Formula	Space group	System	Method	Remark	Result	lab value
NbIr	P4/mmm	-2.4% biaxial strain in the (100) plane	MS2	-	DOS within ~0.2 eV of EF 0.781 states/eV per atom; average electron speed at the Fermi level 6.255 10⁵ m/s	-
NiCo3	Pm-3m, cubic	at 8 GPa	DFT-LDA	-	net spin moment 1.38 μB/atom	-
MnKOSe	P4/nmm, tetragonal	-	PBEsol+U+SOC	not the ground state	calculated band gap 0.00 eV	-
CrNa3H6	C2/m, monoclinic	-0.5% biaxial strain parallel to (001)	r²SCAN	-	net spin moment 0.30 μB/atom	-
WNb2TaTe8	P-6m2, hexagonal	-	PBEsol+DMFT	-	largest local d moment surviving at long times in the paramagnet 0.314 μ_B; max. d-shell μ_inst 1.760 μ_B; m*/m_band 1.128	-
Ga2Si2O7	C2/m	-3.6% uniaxial strain along [001], other dimensions held	GLLB-SC	doubtful: the differences between the cells may be largely numerical noise or rounding	effective mass of electrons 0.44 mₑ	-
rosiaite (PbSb2O6)	-	at 2.5 GPa	GGA-PBEsol	-	mean atomic volume 14.2 A^3/atom	PbSb2O6 (P-31m) at ambient pressure: volume = 14.54 Å³/atom (diffraction)
Ce2O2Cl5	Cmmm, orthorhombic	-	LDA+U	-	DOS within ~0.2 eV of EF 0.632 states/eV per atom	-
Cr10W	C2/m, monoclinic	-	GGA-PBEsol	-	DOS within ~0.4 eV of EF 0.764 states/eV per atom	-
InRu2Y3	P4/mmm, tetragonal	-	PET-MAD-S 1.6 (machine-learned potential)	-	incompressibility 86 GPa	-
V2MgO5	Cmcm, orthorhombic	sheared by +2.25% between the [001] and [100] axes	PET-OMat-S (machine-learned potential)	-	strain energy 1.743 meV/atom; shear stress 1.837 GPa	-
Co2NiMoO6	R3	-	GGA-PBEsol	doubtful	largest on-site spin moment 1.890 μ_B	-
Ti2PdNi3Al2	P3m1	+1% uniaxial strain along [1-100]	EAM (force field)	-	strain energy 0.137 meV/atom; uniaxial normal stress (compression negative) 0.231 GPa	-
AgNi2Mo	P4/mmm, tetragonal	-	WC	doubtful: it includes the strain energy of another functional's geometry	formation energy 0.07 eV/atom	-
WV4C4P	R-3m, rhombohedral	-	PET-MAD-S 1.6 (machine-learned potential)	without LO-TO splitting	top zone-centre optical mode 707 cm^-1	-
C2H3N	Cmc21, orthorhombic	at 3 GPa	r²SCANh	-	calculated minimum direct band gap 7.642 eV	-
Ni5Co3	I-4m2, tetragonal	-	GGA-PBEsol	-	calculated band gap 0.00 eV	-
ScLaP2	R-3m, rhombohedral	at the lattice parameters of LaYP2	WC	-	DOS within ~0.2 eV of EF 0.128 states/eV per atom	-
GaBa2O3Br	P4/nmm, tetragonal	at 6 GPa	HSE	-	calculated minimum direct band gap 3.803 eV	-
TiCo5	F-43m	+0.75% biaxial strain in the (001) plane	r²SCAN	doubtful	mean atomic volume 11.9 A^3/atom	-
AuScHg	Cmcm, orthorhombic	-	r²SCAN	-	mean atomic volume 19.8 A^3/atom	-
SnVS2Se2	P-3m1, trigonal	-	r²SCAN+rVV10	-	formation energy -0.68 eV/atom	-
Al3Mn4Ti2	P-3m1, trigonal	-	GGA-PBEsol	-	mean atomic volume 12.7 A^3/atom	-
La4Pt2Pd2As3P	C2	-2% biaxial strain in the (001) plane	r²SCAN	-	maximum distance from As to its first-shell neighbors 2.500 Å; ε⊥ (normal to the (001) plane) 1.525 %	-
Ta3TiC4	C2/m, monoclinic	-	MACE-MPA-0 (machine-learned potential)	-	formation energy -0.75 eV/atom	-
perovskite TaKO3	-	initially P4mm	optB88-vdW	-	calculated minimum direct band gap 2.724 eV	smallest direct gap = 4.15 eV (295 K, spectroscopic ellipsometry)
GeGa2Se4	-	two-dimensional crystal	DFT-LDA	-	DOS within ~0.2 eV of EF 0.182 states/eV per atom	-
Ag3Ge	P63/mmc, hexagonal	-	r²SCAN	-	DOS within ~0.2 eV of EF 0.256 states/eV per atom	-
SrKP	P4/nmm, tetragonal	-	GGA-PBEsol	without LO-TO splitting	top zone-centre optical mode 212 cm^-1	-
AuCl3	P21/c, monoclinic	-	HSE06+D3	-	length of lattice vector a 6.716 Å; unit cell dimension b 11.23 Å; cell length c 6.657 Å; ρ 4.420 g/cm³; mean nearest-neighbour distance 2.267 Å; β (conventional cell) 114.8 °	a = 6.57, b = 11.04, c = 6.44 Å (X-ray cell quoted from Acta Cryst. 11, on the paper's own axes), density = 4.7 g/cm³ (monoclinic, 298 K)
wurtzite CdSe	P63mc, hexagonal	-	GAM	-	mean atomic volume 31.5 A^3/atom	volume = 28.05 Å³/atom (diffraction)
Ru4NiPt3Al8	I4/mmm	-	r²SCAN	-	formation energy -0.97 eV/atom	-